Compound; Symmetry; Case; Functional; Remark; Result; measured
NbCoCu4; F-43m; ε_biax = -3% in the (001) plane; DFT (LDA); doubtful: the average over energy may be far from the value at the Fermi level itself, and can even change the other way; electronic density of states near the Fermi level (within about 0.2 eV) 0.401 states/eV per atom; -
Cu4AgAl5; P4/mmm; +2.4% uniaxial strain parallel to [110]; DFT-HSE06; -; "electronic density of states near the Fermi level (within about 0.2 eV) 0.258 states/eV per atom; uniaxial normal stress (compression negative) 3.295 GPa"; -
fluorine; I4/mmm; -; DFT-HSE06; -; "electronic density of states near the Fermi level (within about 0.2 eV) 0.414 states/eV per atom; mean carrier speed at the Fermi energy 8.987 10⁵ m/s"; -
NiSiP2; P-4m2; -1% biaxial strain in the (001) plane; DFT-HSE06; -; "electronic density of states near the Fermi level (within about 0.2 eV) 0.221 states/eV per atom; mean carrier speed at the Fermi energy 7.765 10⁵ m/s"; -
Fe2AlB2 MAB phase; -; +2.4% uniaxial strain parallel to [100]; MS-PBEl; -; "electronic density of states near the Fermi level (within about 0.2 eV) 0.218 states/eV per atom; near-E_F spin polarization 19.66 %; highest spin magnetic moment among all atomic sites 1.488 μB; E_strained − E_unstrained 5.898 meV per atom; uniaxial normal stress (compression negative) 8.834 GPa"; unstrained Fe2AlB2 (Cmmm): ordered moment = 1.3 μB (for Fe, 8 K, neutron powder diffraction)
YZn2In; Cmcm; -; DFT (LDA); -; electronic density of states near the Fermi level (within about 0.2 eV) 0.345 states/eV per atom; -
copper monosulfide; R3m; -; DFT-PBEsol; -; electronic density of states near the Fermi level (within about 0.2 eV) 0.773 states/eV per atom; -
Mn3Ge; Pm-3n; -; DFT-PBEsol; -; "electronic density of states near the Fermi level (within about 0.2 eV) 1.499 states/eV per atom; near-E_F spin polarization 42.26 %; highest spin magnetic moment among all atomic sites 0.673 μB"; Mn3Ge (hexagonal, P63/mmc): ordered moment = 2 μB (for Mn, neutron diffraction)
Co4InNi; P-6m2; -; DFT-HSE06; -; "electronic density of states near the Fermi level (within about 0.2 eV) 0.286 states/eV per atom; near-E_F spin polarization -10.97 %; highest spin magnetic moment among all atomic sites 2.278 μB"; -
Hf2TlC; P63/mmc; -; HSE12s; -; electronic density of states near the Fermi level (within about 0.2 eV) 0.180 states/eV per atom; -
TaPd2Ni; I4/mmm; -; WC; -; "electronic density of states near the Fermi level (within about 0.2 eV) 0.388 states/eV per atom; mean carrier speed at the Fermi energy 4.657 10⁵ m/s"; -
Sc2AuAl4Ge2; I4/mmm; keeping the Sc2NiAl4Ge2 lattice; DFT-PBEsol; -; electronic density of states near the Fermi level (within about 0.2 eV) 0.376 states/eV per atom; -